PBEsol gives CdO₂Sr (No. 123) (on the lattice of SrFeO2) a calculated band gap of 0.00 eV.
SevenNet-0 (machine-learned potential) gives Pb₆Se₅Te (No. 156) a formation energy per atom of -0.48 eV per atom.
LDA gives Hf2ZrS6 (R-3) (+1.5% biaxial strain in the (0001) plane) a calculated direct band gap of 1.399 eV.
PBE gives Ba₂LaO₆Sb (No. 148) a volume per atom of 16.5 Å³ per atom.
PBE gives GeSi₂ (No. 15) (-2.4% biaxial strain in the (001) plane) an average electron effective mass of 0.25 mₑ.
LDA gives NiSe₂ (nickel diselenide) (No. 205) a N(E) within ~0.4 eV of EF of 0.599 states/eV per atom.
r2SCAN gives LaHfNO2 (Pmma) (at 6 GPa) a cell length a of 5.863 Å, a unit-cell edge length b of 3.934 Å, a lattice parameter c of 5.888 Å, a mass per unit volume of 8.885 g/cc, an average nearest-neighbor distance ⟨dNN⟩ of 2.131 Å and a minimum distance from O to its nearest neighbors of 2.014 Å.
MACE-MPA-0 (machine-learned potential) predicts that AlGa₂N₃ (No. 8) (+1.5% biaxial strain in the (001) plane) has a volume per atom of 11.6 Å³ per atom.
MACE-MPA-0 (machine-learned potential) predicts that rutile stannic oxide (No. 136) (+2% biaxial strain in the (001) plane, other dimensions held) has a strain energy per atom of 10.48 meV/atom and a ⟨σ∥⟩ (tension positive) of 6.338 GPa.
PBE+D3(BJ) gives PtSTe (No. 156) (at 1 GPa) a N(E) within ~0.2 eV of EF of 0.260 states/eV per atom and a mean Fermi speed of 4.937 10⁵ m/s.
PBE+D3(BJ) predicts that In2Ga2AlSb5 (Imm2) (-1.5% biaxial strain in the (001) plane) (remark: doubtful) has a strain energy per atom of 3.244 meV/atom.
PBE gives CN₄Nb₄Ta (No. 38) (+0.75% shear strain between [010] and [100]) a N(E) within ~0.2 eV of EF of 0.334 states/eV per atom, a strain energy per atom of 0.360 meV/atom and a shear stress of 1.401 GPa.
optB88-vdW predicts that MoS₄Ti (No. 187) (at 6 GPa) has a density of states at the Fermi level of 0.295 states/eV per atom.
PBE0@PBE predicts that ferroelectric LiTaO3 (R3c) has a calculated band gap of 6.34 eV. When it is measured, the optical gap is 4.7 eV (near-stoichiometric ferroelectric LiTaO3, UV-visible-NIR absorption).
SevenNet-l3i5 (machine-learned potential) predicts that Ca2ZrTiO6 (P4/mmm) has a frequency of the lowest Γ-point optical mode (negative values denote imaginary frequencies) of -262.4 1/cm.
PBE+D3(BJ) gives Br₆RhRu (No. 162) a maximum spin magnetic moment on a single atom of 0.684 Bohr magnetons.